Computed values

* MnGe₄SSe₄ in R3m, #160: DFT (LDA) (remark: not the ground state) magnetization M 0.5 μ_B/atom
* Sc₂CrN₃ in I4/mmm, #139, on the lattice of Sc2TiN3: r²SCAN+rVV10 magnetization M 0.5 μ_B/atom
* LaTi₂Mn₃ in P4/mmm, #123: PBEsol+U magnetization M 0.8 μ_B/atom
* NiIr7 in Fm-3m: vdW-DF2 magnetization M 0.2 μ_B/atom
* Sr₂CuI₆ in C2/m, #12: r²SCAN+rVV10 magnetization M 0.1 μ_B/atom
* CoZnSn₂O₆ in R3, #146: DFT (r2SCAN) magnetization M 0.3 μ_B/atom
* MgNiSb in F4̄3m, #216, on the lattice of InNiSb: DFT (LDA) magnetization M 0.0 μ_B/atom
* ThCr2Si2-type GdIr₂Si₂, +2% biaxial strain in the (001) plane, other dimensions held: DFT (PBEsol) magnetization M 0.0 μ_B/atom
* Cs₂IrClBr₅ in I4mm, #107: AM05 magnetization M 0.1 μ_B/atom
* Cu2AlGa3O8 in R-3m: DFT (r2SCAN) magnetization M 0.1 μ_B/atom
* Mn₂GeSe₄ in I4̄2m, #121: PBEsol+U magnetization M 0.0 μ_B/atom
* MgMnC₂O₆ in R3̄, #148, -1.5% biaxial strain in the (10-10) plane: DFT (LDA) magnetization M 0.5 μ_B/atom
* kagome FeGe: HISS magnetization M 1.4 μ_B/atom; vs experimental value: FeGe (cubic B20, P213): saturation moment per atom = 0.5 μB
* CrCo₃ in Pm3̄m, #221, on the lattice of CrPd3: OFR2 magnetization M 1.3 μ_B/atom
* Mn2Co3Tl in Cmmm, on the lattice of Mn2Co3Al: AM05 magnetization M 1.4 μ_B/atom
* LaCo₂Al in R3̄m, #166, on the lattice of LaPd2Al: HSE12s magnetization M 1.0 μ_B/atom
* cubic Ni₄N: DFT (r2SCAN) magnetization M 0.4 μ_B/atom
* Heusler TiCo₂Ge, +2% biaxial strain in the (110) plane, other dimensions held: DFT (r2SCAN) magnetization M 0.5 μ_B/atom; vs experimental value: unstrained TiCo2Ge (L2_1 Heusler, Fm-3m): saturation moment per atom = 0.485 μB (5 K, SQUID magnetometry)
* MoFe₂ScN in P4/mmm, #123: hybrid DFT (HSE06) magnetization M 0.0 μ_B/atom
* NiF₃ in Pm3̄m, #221: r²SCAN+SOC magnetization M 0.3 μ_B/atom
* MnBeZn2O4 in I-42m: WC magnetization M 0.6 μ_B/atom
* EuAg₂GaGe in I4mm, #107: r²SCAN+SOC magnetization M 1.4 μ_B/atom
* Rb₂CuBr₃Cl in Amm2, #38, on the lattice of Rb2AgBr3Cl: DFT (r2SCAN) magnetization M 0.1 μ_B/atom
* Ca₂VO₃ in Immm, #71, +1.6% uniaxial strain along [010], other dimensions held: DFT (r2SCAN) magnetization M 0.0 μ_B/atom